DFT results

We ran LDA on the (010) surface of orthorhombic WYO₄ (Cmmm, #65) (d_slab = 3.4 Å) (remark: doubtful: it includes the strain energy of another functional's geometry) and found that its γ_surf is 1.24 J m⁻². We ran PBEsol on orthorhombic Ni₆PdPt (Pmm2, #25) and found that its D(E) averaged from about 0.4 eV below to about 0.4 eV above EF is 1.614 states/eV per atom, its spin polarization near the Fermi level is -62.42 % and its largest local magnetic moment (spin contribution) is 0.711 μB. When MgCdZn6S8 (P-42m) is calculated with evGW@r2SCAN, the theoretical width of the largest electronic gap close to EF is 3.591 eV and the theoretical HOMO-LUMO energy gap ΔEHL is 3.591 eV. We ran r2SCAN on the (110) surface of Cs2ScAgF6 (Fm-3m) (6.3 Å film) and found that its E_vac − E_VBM is 6.60 eV. When a sheet of TiP2S6 (R3) (1 layer) is calculated with HSE06+D3, the nearest-neighbor distance averaged over all atoms is 2.067 Å, the thickness d from the bottommost to the topmost atom is 3.216 Å and the a-axis length is 6.015 Å. We ran vdW-DF3-opt2 on a (100) slab of Mg₂BaGe₂ (~9 Å thick, outermost Mg replaced by Al) and found that its WF is 3.51 eV. When the (101̄0) surface of hexagonal RuTiP (P6̄2m, #189) (d_slab = 21.5 Å) is calculated with r2SCAN+SOC, the WF is 3.88 eV. When orthorhombic USSe (Pnma, #62) is calculated with HSE12s, the net spin moment is 0.67 μB per atom. In experiments on it, the saturation moment per atom is 0.3633 μB (2 K, SQUID magnetometry). We ran PBEsol on Pb3ZnSSe3 (Amm2) and found that its enthalpy of formation is -0.47 eV atom⁻¹. When Na substituting for Li (site 1 of 2) in Li2ZnSnSe4 (Pc) (1 in 8) is calculated with HSE06, the substitution energy E_sub is 0.37 eV. When a sheet of Ag2TeCl6 (R-3) (1 layer) is calculated with HSE06+D3(BJ), the theoretical minimum direct band gap is 3.646 eV and the hole effective mass mh* harmonically averaged over directions is 2.114 m₀. We ran r2SCAN on rhombohedral TaHf₃O (R3̄m, #166) and found that its a-axis length is 6.257 Å, its c lattice constant is 7.669 Å, its crystal density is 14.03 g/cc, its nearest-neighbor distance averaged over all atoms is 2.396 Å and its mean interatomic distance between tantalum and its 12 nearest neighbouring atoms is 3.129 Å. When the (112̄0) surface of rhombohedral NbZr₂HfN₄ (R3m, #160) (d_slab = 6.4 Å) is calculated with HSE06, the WF is 2.86 eV. We ran HSE06 on a (110) slab of CuAu₂Ta (~8 Å thick, outermost Au replaced by Li) and found that its WF is 3.32 eV. When triclinic W₂NCl₈ (P1̄, #2) is calculated with rVV10, the D(E) averaged from about 0.4 eV below to about 0.4 eV above EF is 0.624 states/eV per atom. When Cd incorporated on the Al sublattice in rhombohedral AlGaFe₃ (R3̄m, #166) (with 25% cadmium) is calculated with rVV10, the D(E) averaged from about 0.4 eV below to about 0.4 eV above EF is 0.837 states/eV per atom, the spin polarization near the Fermi level is -16.71 %, the total magnetization of the cell is 20.94 μB and the largest local magnetic moment (spin contribution) is 1.837 μB. When the (100) surface of tetragonal SnCs₂Cl₂At₂ (I4/mmm, #139) (d_slab = 13.9 Å) is calculated with HSEsol, the theoretical minimum direct band gap is 2.377 eV. When the (100) surface of RbSiH3 (P21/m) (13.8 Å film) is calculated with HISS+SOC, the E_vac − E_VBM is 5.15 eV. We ran TASK on the (010) surface of CN (Pnnm) (15.8 Å film) (remark: doubtful) and found that its WF is 3.92 eV. When orthorhombic Co₃Fe₂Si₃ (Amm2, #38) is calculated with PET-OMat-S (machine-learned potential), the polycrystalline shear modulus in the Voigt-Reuss-Hill approximation is 91.08 GPa, the Young's modulus (Voigt–Reuss–Hill average) is 238.2 GPa, the maximum phonon frequency at Γ (simulation cell) is 431.4 1/cm, the Poisson's ratio (Hill) is 0.307, the longitudinal sound speed in the polycrystalline material is 6.744 km s⁻¹ and the isotropic aggregate VS is 3.556 km s⁻¹. When FeTa2S6 (Cm) is calculated with r2SCAN+D3(BJ), the atomic volume is 18.2 Å^3/atom. We ran r2SCAN on the (110) surface of tetragonal W₈V (I4/mmm, #139) (d_slab = 13.3 Å) (remark: doubtful) and found that its D(E) averaged from about 0.2 eV below to about 0.2 eV above EF is 0.579 states/eV per atom. We ran PBEsol on Y incorporated on the Ba sublattice in hexagonal BaLiAs (P6̄m2, #187) (sublattice concentration 1/8) (remark: doubtful: the moment doesn't fit the electron count, so bands are partly filled on this k-mesh) and found that its total magnetization of the cell is 0.855 μB and its largest local magnetic moment (spin contribution) is 0.122 μB. We ran r2SCAN+rVV10 on Re substituting for Hf in 1T-HfS2 (P-3m1) (1 in 9) and found that its total magnetization of the cell is 3 μB. When Cr substituting for Mn in V3MnGa2C2 (P3m1) (1 in 4) is calculated with r2SCAN, the a-axis length is 2.926 Å, the c lattice constant is 12.72 Å, the average of the 3 shortest interatomic distances from the doping site is 1.985 Å and the lattice volume change on a per-atom basis is 0.527 %. When the (101) surface of YCu4Al2 (I4/mmm) (7.9 Å film) is calculated with HSE06 (remark: doubtful: it includes the strain energy of another functional's geometry), the γ_surf is 1.49 J m⁻². When Hf2Mo3Si4 (P21/c) is calculated with PET-OMAD-S (machine-learned potential), the bulk elastic modulus is 185 GPa. We ran MACE-MPA-0 (machine-learned potential) on cubic ReU₃O₁₂ (Im3̄m, #229) (remark: doubtful: the cell and its end members may not have kept one structure) and found that its UO₃–ReO₃ mixing energy (Pm3̄m endmembers as reference) is 41.19 meV per atom. When Se incorporated on the Te sublattice in tetragonal BiLaTe (P4/nmm, #129) (sublattice concentration 1/8) is calculated with M06-2X (remark: doubtful), the theoretical width of the largest electronic gap close to EF is 2.171 eV and the theoretical HOMO-LUMO energy gap ΔEHL is 2.171 eV. We ran HSE06 on a neutral Zr vacancy (next to 3 Al, 12 Ni and 1 Zr) in monoclinic AlNi₈Zr₃ (Cm, #8) (36-atom host supercell, chemical potentials taken from the elemental phases) (remark: doubtful: it includes the strain energy of another functional's geometry) and found that its formation enthalpy is 1.58 eV. We ran HSE12 on the (112̄0) surface of trigonal Nb₂Ta₂CN₃ (P3̄m1, #164) (d_slab = 7.7 Å) (remark: doubtful: it includes the strain energy of another functional's geometry) and found that its γ_surf is 2.60 J m⁻². When hexagonal InAuSc (P6̄2m, #189) is calculated with HSE12, the D(E) averaged from about 0.4 eV below to about 0.4 eV above EF is 0.222 states/eV per atom.